Within DFT (r2SCAN), a (101̄0)-oriented surface of Y₂Rh₃Si [#194] (thickness t = 9.5 Å) is found to have a surface energy of 1.74 J/m². Co₂AgCu [#139] was studied in PBEsol+DMFT, where its maximum long-time d-shell magnetic moment in the paramagnetic phase equals 1.520 Bohr magnetons and its largest instantaneous d-shell magnetic moment equals 1.816 Bohr magnetons. A (100)-oriented surface of Zr₂Rh₂Au [#127] (thickness t = 3.7 Å) was studied in DFT (r2SCAN), where its mean NN distance equals 2.650 Å, its z_max − z_min of the slab's atomic positions equals 2.254 Å and its minimum interatomic distance equals 2.584 Å. Within hybrid DFT (HSE06), a K-on-Rb substitution in tetragonal Cs4RbCuO2Se [P4/mmm] (1 in 4) is found to have a calculated largest gap near E_F of 2.045 eV and a calculated energy gap between occupied and unoccupied states of 2.045 eV. Within PBEsol+DMFT, Fe₅Sn [#10] is found to have a maximum long-time d-shell magnetic moment in the paramagnetic phase of 2.220 Bohr magnetons and a largest instantaneous d-shell magnetic moment of 2.548 Bohr magnetons. A (100)-oriented surface of InAlAsSb [#59] (thickness t = 7.5 Å) was studied in HISS, where its calculated band gap equals 0.00 eV. Within DFT-PBEsol, the (001) surface of GdNi4As2 [P42/mnm] (9.3 Å film) is found to have a density of states within about 0.2 eV of the Fermi energy of 0.875 states/eV per atom, a spin polarisation near the Fermi level of -6.44 % and a highest spin moment of any atom of 6.947 Bohr magnetons. A (100)-oriented surface of EuIr₂Si₂ [#139] (thickness t = 6.1 Å) was studied in DFT (r2SCAN), where its E_vac − E_F equals 4.21 eV. Within DFT-PBEsol, Ga substituting for Si (next to 3 Si and 6 Y) in Y3Si4 [Cmcm] (6.25% Ga) is found to have a length of lattice vector a of 3.945 Å, a b of 10.44 Å, a lattice constant c of 13.52 Å, an average nearest-neighbor distance at the 9-coordinate dopant site of 2.834 Å and a volume change per atom of 0.305 %. Within DFT (r2SCAN), As substituting for S in KHS [Cmcm] (1 in 8) is found to have a net spin magnetisation per cell of 1 Bohr magnetons and a highest spin moment of any atom of 0.379 Bohr magnetons. Within HSE06@PBE, a free-standing 2D crystal of 1T-SnSSe (layer count 2) is found to have a calculated band gap of 1.50 eV. Experimentally, SnSSe (alloy, P-3m1) has a band gap of 1.59 eV (nanostructure, diffuse reflectance). Within r2SCAN-L, a tin-on-titanium substitution (Sn_Ti) (site 1 of 2) in ZrTi₂NbN₄ [#99] (1/8 substitution) (remark: doubtful: it includes the strain energy of another functional's geometry) is found to have an energy of substitution of 6.30 eV. Within hybrid DFT (HSE06), a neutral silicon vacancy defect (Vac_Si) (site 5 of 9) in WCo₄NiSi₉ [#160] (cell size N_atoms = 45) is found to have a density of states within about 0.4 eV of the Fermi energy of 0.216 states/eV per atom. A (112̄0)-oriented surface of Ga₃AlPAs₃ [#156] (thickness t = 9.9 Å) was studied in HISS+SOC, where its calculated band gap equals 2.18 eV. Within MACE-MPA-0+D3(BJ) (machine-learned potential), Ca3Ag3As2P [P-62m] is found to have an incompressibility of 75 GPa. Within PBEsol+U, wolframite-type magnesium tungsten oxide [#13] is found to have a calculated largest gap near E_F of 3.447 eV and a calculated energy gap between occupied and unoccupied states of 3.447 eV. Experimentally, it has a band gap of 4.95 eV (77 K, excitation threshold of thermally stimulated luminescence). Within PET-OMat-S (machine-learned potential), a (110)-oriented surface of Y₃PdCu₂ [#123] (thickness t = 9.7 Å) is found to have a surface energy of 0.85 J/m². An antimony-on-silicon substitution (Sb_Si) in SiGeO₄ [#65] (1/4 substitution) was studied in DFT-PBEsol, where its length of lattice vector a equals 6.277 Å, its b equals 6.251 Å, its lattice constant c equals 2.875 Å, its average nearest-neighbor distance at the 6-coordinate dopant site equals 2.029 Å and its volume change per atom equals 8.036 %. The (110) surface of Sc3Ru2Al [P4/mmm] (9.1 Å film) was studied in PET-MAD-S 1.6 (machine-learned potential), where its surface energy equals 1.92 J/m². A sodium-on-cadmium substitution (Na_Cd) in Cu₂CdSiSe₄ [#31] (1/4 substitution) was studied in DFT (r2SCAN), where its length of lattice vector a equals 8.073 Å, its b equals 6.788 Å, its lattice constant c equals 6.580 Å, its average nearest-neighbor distance at the 4-coordinate dopant site equals 2.765 Å and its volume change per atom equals 0.553 %. Ir₁₆SiO₃₁ [#146] was studied in hybrid DFT (HSE06), where its density of states within about 0.4 eV of the Fermi energy equals 0.472 states/eV per atom. A (100)-oriented surface of WCoPt₂ [#139] (thickness t = 3.8 Å) was studied in hybrid DFT (HSE06), where its density of states within about 0.2 eV of the Fermi energy equals 0.413 states/eV per atom, its spin polarisation near the Fermi level equals -6.52 % and its highest spin moment of any atom equals 2.080 Bohr magnetons. CaPtAuAl₂ [#129] was studied in MVS, where its density of states within about 0.2 eV of the Fermi energy equals 0.485 states/eV per atom. A (001)-oriented surface of lutetium orthovanadate [#13] (thickness t = 10.1 Å) was studied in HISS, where its E_vac − E_VBM equals 9.10 eV.